Calculated properties

| formula | space group | case | theory | remark | result | observed |
|---|---|---|---|---|---|---|
| CsCl-type InLa | - | - | r2SCAN+rVV10 | - | bulk modulus B_0 54 GPa | - |
| (10-14) Al2LaNdO6 surface | R32 | - | DFT-r2SCAN | - | specific surface energy 1.5 J m⁻² | - |
| HOs3 | R-3c | - | DFT-r2SCAN | - | mass per unit volume 21.50 g/cm^3; ΔE vs. competing phases 252 meV/atom; cohesive energy E_c 6.42 eV/atom; electronic DOS g(E_F) 0.45 per eV per atom | - |
| AlAuSnTe4 | C2 | - | phonons at Γ and the response to a field (r2SCAN+rVV10) | - | relative permittivity ε_r (static, AMSET input) 11.1; ħω_po 16 meV | - |
| Au3CuSi2Te8Zn2 | P-4 | - | Boltzmann equation in r2SCAN | - | off-diagonal share of the lattice thermal conductivity at 300 K from r2SCAN Boltzmann transport 36.72 %; average phonon broadening relative to mode frequency at 300 K from the BTE with the r2SCAN functional 6.87 %; average κ_L at 300 K (BTE, r2SCAN) 0.35 W/(m K) | - |
| Si3Ti5 | P6_3/mcm | - | DFT-r2SCAN | - | bulk modulus B_0 148 GPa | bulk modulus 140 GPa (single crystal, Hill average of elastic constants measured by resonance) |
| AlNi4Zn3 | Im-3m | - | DFT-r2SCAN | - | mass per unit volume 8.18 g/cm^3; ΔE vs. competing phases 17 meV/atom; cohesive energy E_c 3.67 eV/atom; electronic DOS g(E_F) 0.57 per eV per atom | - |
| HgTe2Zn | I-42d | temperature: 900, bands: hse06, carriers: holes, doping: 19 | strained cells' levels (r2SCAN, without spin-orbit coupling) | - | hole deformation potential 2.6 eV | - |
| Ga4Ge4Ir4OsRuZn2 | Pnn2 | - | DFT-HSE06 | - | calculated bandgap 0.3 eV | - |
| (10-14) BeF6Ge surface | R-3 | - | DFT-r2SCAN | - | specific surface energy 0.4 J m⁻² | - |
| C3Nb4O2 | C2/m | - | DFT-r2SCAN | - | bulk modulus B_0 239 GPa | - |
| V7SbO20 | P1 | - | DFT-r2SCAN | - | electronic part of the relative permittivity (ε_el) 5.58 | - |
| Al2Li15N2 | P3m1 | - | r2SCAN, for the best-conducting or the mean polarisation | - | lowest plasmon energy (best-conducting or mean polarization) 5.32 eV | - |
| CuMnPt2O7 | P-1 | - | r2SCAN+U | the magnetic order is undecided | maximum local moment m_max 2.64 μ_B; magnetization 0.20 T; E(lowest non-FM order) − E(FM) -17 meV per magnetic atom | - |
| cubic FOY | F-43m | - | evGW0 | - | calculated bandgap 8.6 eV | FOY (R-3m): band gap 7.2 eV (powder) |
| (01-15) AgGeTe3Y surface | R3m | - | DFT-r2SCAN | perhaps lowered by a distortion | specific surface energy 0.3 J m⁻² | - |